compound; symmetry; system; measured; theory; bulk elastic modulus [GPa]
PbMgSSe; Pmm2; -; -; PET-OMat-S (machine-learned potential); 34
hexagonal MoSSe; P63mc, #186; -; -; PBE+D3(BJ); 60
LiBa2ReO6; Fm-3m; on the lattice of LiSr2ReO6; -; MACE-MPA-0 (machine-learned potential); 140
trigonal AlGa5As6; P3m1, #156; -; -; r2SCAN meta-GGA; 74
tetragonal Ga8CuSc2; P4/mmm, #123; -; -; PET-OMat-S (machine-learned potential); 72
Sc2GaN3; P-3m1; -; -; SevenNet-l3i5 (machine-learned potential); 191
zinc blende SiGe; -; under 4 GPa; -; MACE-MPA-0 (machine-learned potential); 101
hcp La; P63/mmc, #194; -; La (4-layer polytype, P63/mmc): bulk modulus = 27.9 GPa (CRC handbook value); DFT (PBEsol); 27
tetragonal Al2InP3; I-4m2, #119; -; -; DFT-LDA; 83
hexagonal In2SeS; P-6m2, #187; -; -; SevenNet-l3i5+D3(BJ) (machine-learned potential); 34
Pd; Fm-3m; -; bulk modulus = 189 GPa (fcc); DFT-LDA; 232
hexagonal GaInS2; P-6m2, #187; -; -; MACE-MPA-0+D3(BJ) (machine-learned potential); 32
Mg3Al; Pm-3m; -; -; DFT (PBE); 45
rhombohedral AlLaSc2O6; R3, #146; -; -; r2SCAN meta-GGA; 170
monoclinic Nb8Ag2O21; C2/m, #12; -; -; SevenNet-l3i5 (machine-learned potential); 195
trigonal GaScCu2O4; P-3m1, #164; -; -; DFT (PBE); 138
trigonal HgCdTe2; P3m1, #156; -; -; DFT (PBEsol); 41
wurtzite CdO; -; -; CdO (monteponite, Fm-3m): bulk modulus = 148 GPa (298 K, isothermal, K' fixed at 4); revPBE+D3(BJ); 92
tetragonal CuSnPF; P4/mmm, #123; -; -; r2SCAN meta-GGA; 79
CuPt-ordered Ga2PAs; -; -; -; DFT (PBEsol); 77
triclinic Nb4O5S5; P-1, #2; -; -; SevenNet-0 (machine-learned potential); 36
MgZnSe2; R3m; -; -; PET-OMat-S+D3(BJ) (machine-learned potential); 55
MgZr2O5; Cmcm; -; -; SevenNet-0+D3(BJ) (machine-learned potential); 141
monoclinic Hg4TeSSe2; Pm, #6; -; -; Stillinger-Weber (force field); 52